uranium nitride chloride in P4/nmm by GGA-PBEsol (remark: doubtful) => DOS near E_F (about ±0.4 eV) 1.630 states/eV per atom, degree of spin polarisation around E_F 94.29 %
Mg6STeSe4 in C2/m by GGA-PBEsol => calculated bandgap energy 1.4 eV
ordered ZnSi0.75Ge0.25O3 in Cm by MACE-MPA-0 (machine-learned potential) (remark: doubtful: the cell and its end members may not have kept one structure) => mixing energy relative to ZnSiO3 and ZnGeO3 in the Ibam structure 6.255 meV/atom
Ba2La2CoTe2O12 in R-3 by HSE => magnetic moment 0.2 μ_B/atom; vs experiment: saturation moment per atom = 0.1105 μB (powder, in a saturating field, 1.3 K, pulsed-field magnetisation)
ordered Mo2As2.5P0.5 in Cm by PET-MAD-S 1.6 (machine-learned potential) => S-wave velocity of the polycrystalline material 3.400 km/s, Debye temperature (elastic) 431.8 K
MnCoPdNi in P42/mmc, Pt substituting for Co, 1 in 8 by r²SCAN => unit cell dimension a 3.749 Å, c 7.346 Å, average nearest-neighbor distance at the 12-coordinate dopant site 2.668 Å, lattice volume change on a per-atom basis 0.895 %
gold cobalt sulfide (AuCoS2) in P2/c, neutral Au(S) center, 32-atom host supercell, chemical potentials taken from the elemental phases by SevenNet-0 (machine-learned potential) => E_form 1.4 eV
IrCo4Al5 in P4/mmm, (110) surface, 8.1 Å film by DFT-LDA (remark: doubtful) => DOS near E_F (about ±0.2 eV) 0.696 states/eV per atom
calcium lead titanium oxide (CaPbTi2O6) in Amm2, neutral V(O) center (site 1 of 4), 30-site supercell by r²SCAN => calculated widest gap in the density of states around E_F 2.322 eV, calculated highest occupied to lowest unoccupied eigenvalue gap 0.167 eV
silver chromium gallium fluoride (Ag2CrGaF8) in Cmmm, neutral V(F) center (next to 1 Cr), 24-site supercell by PBEsol+DMFT => largest local d moment surviving at long times in the paramagnet 3.903 Bohr magnetons, largest instantaneous d-shell moment m_inst 3.936 Bohr magnetons
ordered In0.4Ga0.4Al0.2As in I-4m2 by r²SCAN+SOC => m_h* (harmonic average over directions) 0.102 m₀
zirconium nickel germanide (Zr4NiGe) in I422, (100) surface, slab thickness = 13.0 Å by HSEsol => DOS near E_F (about ±0.2 eV) 0.854 states/eV per atom
Sn2Ge3Se2Te3 in R3m by rMS-RPBEl (remark: doubtful: the gap is so narrow that the bands may be inverted) => m_h* (harmonic average over directions) 0.299 m₀
V3W2Al in P4/mmm, (110) surface, 8.8 Å film by r²SCAN+D3(BJ) => workfunction 4.9 eV
calcium bismuth sulfide (Ca2BiS) in R-3m, (11-20) surface, slab thickness = 4.0 Å by optPBE-vdW (remark: doubtful: it includes the strain energy of another functional's geometry) => surface energy 0.7 J/m2
ordered Ga0.5Al0.5P0.625As0.375 in Pmm2, neutral P(i) center, 32-site supercell by DFT-LDA => calculated highest occupied to lowest unoccupied eigenvalue gap 0.000 eV
K2HfHF5 in Amm2 by HSE => calculated bandgap energy 6.6 eV
magnesium metatitanate in P-1, (001) surface, slab thickness = 10.1 Å by GGA-PBEsol => calculated E_g (direct) 3.459 eV; vs experiment: bulk MgTiO3 (R-3): band gap = 3.7 eV (298 K)
intermetallic MgTaRu2 in Fm-3m, (110) surface, slab thickness = 4.4 Å by PBEsol+DMFT => largest local d moment surviving at long times in the paramagnet 0.199 Bohr magnetons, largest instantaneous d-shell moment m_inst 1.473 Bohr magnetons, quasi-particle mass in units of the bare band mass 1.227
NiCuAl4 in P-3m1, (10-10) surface, 7.3 Å film by r²SCAN => surface energy 1.2 J/m2
calcium iridium nickel phosphide (Ca2Ir4NiP3) in P-4m2, Cu(Ir) center (site 3 of 3), 1 out of 12 by r²SCAN+SOC (remark: doubtful: it includes the strain energy of another functional's geometry) => energy of substitution 0.5 eV
TiTaSi, (100) film, about 11 Å thick (on the ordered crystal's own axes), with Zr for the outermost Ti by GGA-PBEsol => average nearest-neighbor distance 2.595 Å, separation of the outermost nuclei along the surface normal 9.820 Å, substituent–host nearest-neighbor distance in the film 2.741 Å
scandium bismuth oxide (Sc6BiO12) in R-3, (10-11) surface, slab thickness = 11.9 Å by SG4 (remark: doubtful: it includes the strain energy of another functional's geometry) => surface energy 1.2 J/m2
intermetallic TaW5Mo in Fmm2, (100) surface, slab thickness = 7.9 Å by HSE => calculated bandgap energy 0.0 eV
intermetallic Au4Cu4In in I4/m, (100) surface, slab thickness = 8.0 Å by r²SCAN => workfunction 4.5 eV
intermetallic Ba2Mg4Sn3Bi in P-4m2, neutral Bi(Ba) center, 30-site supercell by r²SCAN+SOC (remark: doubtful) => DOS near E_F (about ±0.4 eV) 0.240 states/eV per atom
GdPd2Si2 in Fmmm by BLYP+U => magnetic moment 1.4 μ_B/atom
Si2Te, 2D sheet by GGA-PBEsol => workfunction 4.0 eV
scandium titanium arsenide (Sc5TiAs6) in C2/m, (010) surface, slab thickness = 17.0 Å by GGA-PBEsol => surface energy 1.5 J/m2
intermetallic Ca4Zn2Al in R-3m, (10-11) surface, slab thickness = 8.7 Å by GGA-PBEsol => surface energy 0.6 J/m2
lithium thallium manganese bromide (Li2TlMnBr6) in P-1, (100) surface, slab thickness = 15.6 Å by DFT-LDA => maximum atom-resolved spin moment 3.686 Bohr magnetons
Cd2Zn4S3Se3 in Cm by PET-MAD-S 1.6 (machine-learned potential) => Debye temperature (elastic) 262.4 K